{"formula": "orthorhombic Cd2SeS", "sg": "Pmc21", "xc": "HSE06 hybrid DFT", "calculated band gap [eV]": 1.8}
{"formula": "chalcopyrite BeSiN2", "xc": "evGW0", "calculated band gap [eV]": 5.9}
{"formula": "monoclinic BaAg6Mg2Ge4O12", "sg": "C2/m", "xc": "r2SCAN meta-GGA", "calculated band gap [eV]": 0.0}
{"formula": "cubic Mg4NiGa12", "sg": "Im-3m", "xc": "r2SCAN meta-GGA", "calculated band gap [eV]": 0.0}
{"formula": "tetragonal BeB2S4", "sg": "I-4", "xc": "DD-RSH-CAM", "calculated band gap [eV]": 3.7}
{"formula": "orthorhombic Ga3Al6Sb5As4", "sg": "Imm2", "xc": "r²SCAN+rVV10", "calculated band gap [eV]": 0.8}
{"formula": "MgPtTeO6", "sg": "P42nm", "xc": "HSE06 hybrid DFT", "calculated band gap [eV]": 2.4}
{"formula": "tetragonal SrTiN2", "sg": "P4/nmm", "lab value": "band gap 1.63 eV (polycrystal, optical absorption edge)", "xc": "HSE06 hybrid DFT", "calculated band gap [eV]": 2.0}
{"formula": "orthorhombic TaSbO4", "sg": "Pna21", "lab value": "band gap 3.7 eV (powder, diffuse reflectance)", "xc": "HSE06 hybrid DFT", "calculated band gap [eV]": 4.2}
{"formula": "rhombohedral LuYN2", "sg": "R-3m", "xc": "HSE06 hybrid DFT", "calculated band gap [eV]": 1.0}
{"formula": "rhombohedral Fe3Ni", "sg": "R-3m", "xc": "r2SCAN meta-GGA", "calculated band gap [eV]": 0.0}
{"formula": "monoclinic Y3SbTe6", "sg": "C2/m", "xc": "HSE06 hybrid DFT", "calculated band gap [eV]": 1.5}
{"formula": "monoclinic GaAlSnO5", "sg": "Cm", "xc": "HSE06 hybrid DFT", "calculated band gap [eV]": 4.3}
{"formula": "tetragonal InAsS4", "sg": "I-4", "xc": "HSE06 hybrid DFT", "calculated band gap [eV]": 2.9}
{"formula": "monoclinic RbGaTe2", "sg": "C2/c", "xc": "DD-RSH-CAM with spin-orbit coupling", "calculated band gap [eV]": 2.5}
{"formula": "monoclinic Hf2TeO6", "sg": "P21/c", "xc": "r²SCAN+D4", "calculated band gap [eV]": 3.8}